DFT results

Formula	Symmetry	System	Method	Volume per atom [Å^3/atom]	experiment
rhombohedral bismuth	-	uniaxial strain ε = -1.5% along [1-100]	DFT (PBEsol)	34.2	unstrained Bi (R-3m): volume 34.99 Å³/atom (4 K, diffraction)
La2Ru6SiGe3	No. 187	-	PET-MAD-S 1.6 (machine-learned potential)	17.3	-
CuAu-I ordered InGaAs2	-	-	DFT (PBEsol)	25.4	-
Al2PAs	P3m1	-	DFT (r2SCAN)	21.6	-